ordered Mg₀.₂₅Zn₀.₇₅Te, film with its surfaces parallel to the (11-20) planes, thickness: approx. 11 Å
functional: optPBE-vdW
computed lowest direct band-gap energy E_dir: 1.994 eV

orthorhombic CuInTe₂(1 0 0) surface [Pmn2₁], 4.4 Å thick layer
functional: HSE06
computed lowest direct band-gap energy E_dir: 1.479 eV
measured: bulk CuInTe2 (I-42d): band gap 1.06 eV

PbBrI [Pnma], (110) surface, 10.0 Å film
functional: HSE06
computed lowest direct band-gap energy E_dir: 3.505 eV

monoclinic InGaAl₂O₆(0 0 1) surface [C2/c], 10.4 Å thick layer
functional: HSE12s+SOC
computed lowest direct band-gap energy E_dir: 3.645 eV